First-principles data

SevenNet-0 (machine-learned potential) run on ZrCo2 in Fd-3m (remark: without LO-TO splitting) finished: top zone-centre optical mode = 236 cm^-1
GGA-PBE run on CsCl-type NiSi (remark: without LO-TO splitting) finished: top zone-centre optical mode = 224 cm^-1; vs measured: NiSi (Pnma): highest zone-centre phonon 398 cm⁻¹ (film, Raman scattering at room temperature)
SevenNet-l3i5 (machine-learned potential) run on As₅Ga₆P in #156 (remark: without LO-TO splitting) finished: top zone-centre optical mode = 332 cm^-1
DFT-LDA run on trigonal Te, +3.6% biaxial strain in the (0001) plane (remark: without LO-TO splitting) finished: top zone-centre optical mode = 130 cm^-1; vs measured: unstrained Te (hexagonal (trigonal) tellurium, P3121): highest zone-centre phonon 141.1 cm⁻¹ (Raman)
PET-OMAD-S+D3(BJ) (machine-learned potential) run on Al₄N₅Y in #87 (remark: without LO-TO splitting) finished: top zone-centre optical mode = 765 cm^-1
MACE-MPA-0 (machine-learned potential) run on Al₂CuNiRu in #107 (remark: without LO-TO splitting) finished: top zone-centre optical mode = 334 cm^-1
GFN1-xTB (tight binding) run on zinc-blende CGe (remark: without LO-TO splitting) finished: top zone-centre optical mode = 600 cm^-1
Stillinger-Weber (force field) run on Cd₆S₃SeTe₂ in #157 (remark: without LO-TO splitting) finished: top zone-centre optical mode = 353 cm^-1
PET-OMat-S (machine-learned potential) run on Ir₅NiTa₂Ti₂ in #99 (remark: without LO-TO splitting) finished: top zone-centre optical mode = 257 cm^-1
SevenNet-l3i5 (machine-learned potential) run on ordered Mg₀.₅Zn₀.₅O in #156, -1% uniaxial strain along [0001] (remark: without LO-TO splitting) finished: top zone-centre optical mode = 510 cm^-1
GGA-PBE run on delta-HfN (remark: without LO-TO splitting) finished: top zone-centre optical mode = 486 cm^-1
GGA-PBE run on Cd₂GeLi in #216 (remark: without LO-TO splitting) finished: top zone-centre optical mode = 183 cm^-1
PET-MAD-S 1.6 (machine-learned potential) run on hexagonal BaO₃Ti in #194, +1% uniaxial strain along [1-100] (remark: without LO-TO splitting) finished: top zone-centre optical mode = 772 cm^-1; vs measured: unstrained BaO3Ti (P4mm): highest zone-centre phonon 519 cm⁻¹ (polycrystal, Raman)
GGA-PBEsol run on SeTeW, atomically thin sheet, +3% biaxial strain in its plane (remark: without LO-TO splitting) finished: top zone-centre optical mode = 274 cm^-1
GGA-PBE run on CNb in #216 (remark: without LO-TO splitting) finished: top zone-centre optical mode = 575 cm^-1; vs measured: CNb (Fm-3m): zone-centre TO phonon 17 THz (zone-centre optical mode, TO and LO not distinguished)
PET-OMAD-S (machine-learned potential) run on AsIMg₂ in #160, -3% biaxial strain in the (0001) plane (remark: without LO-TO splitting) finished: top zone-centre optical mode = 352 cm^-1